DFT results

We ran optB88-vdW on Hf3S4Se2 (space group P-3m1, trigonal) (+1.5% biaxial strain in the (0001) plane, other dimensions held) and found that its theoretical band-gap energy is 0.84 eV. Experimentally, SrCl2 (Fm-3m) has a volume of 28.23 Å³/atom (diffraction). When cubic strontium dichloride is calculated with CHGNet 0.3.0 (machine-learned potential), the average volume per atom is 29.0 Å³ per atom. Experimentally, SbSBr (Pnma) has a = 8.2, b = 3.95, c = 9.7 Å (diffraction, on the paper's own axes). Experimentally, unstrained SbSBr (Pnma) has a density of 4.94 g/cm³ (298 K, X-ray). When SbSBr (space group Pnma) (+1.5% biaxial strain in the (001) plane) is calculated with PBE+D3(BJ), the cell length a is 8.303 Å, the b is 3.989 Å, the lattice constant c is 9.583 Å, the density ρ is 4.891 g cm⁻³, the mean nearest-neighbor separation is 2.651 Å and the shortest Sb–neighbor distance in the first coordination shell is 2.507 Å. When Pb2ZrTiO6 (lead zirconate titanate 50/50) (space group Amm2, orthorhombic) is calculated with GGA-PBEsol (remark: doubtful), the effective mass of electrons is 0.31 m₀. When Zr2Nb2WRe (space group C2/m, monoclinic) is calculated with GGA-PBEsol (remark: without LO-TO splitting), the maximum zone-center phonon frequency (no LO-TO splitting) is 316 cm^-1. When BaCaTiSnO6 (space group I-4, tetragonal) is calculated with rigid-ion Morse (force field), the average volume per atom is 12.7 Å³ per atom. We ran PET-MAD-S 1.6 (machine-learned potential) on NbP (niobium monophosphide) (space group I41md, tetragonal) (-3% biaxial strain in the (001) plane, other dimensions held) and found that its elastic strain energy is 39.77 meV/atom and its average in-plane stress (tensile positive) is -14.16 GPa. When Ba2FeTaO6 (barium iron tantalate) (space group P4/mmm, tetragonal) (at 12 GPa) is calculated with r²SCAN, the density of states within about 0.2 eV of the Fermi energy is 0.144 states/eV per atom, the spin polarisation near the Fermi level is -42.86 % and the largest single-site spin moment (m_max) is 3.941 Bohr magnetons.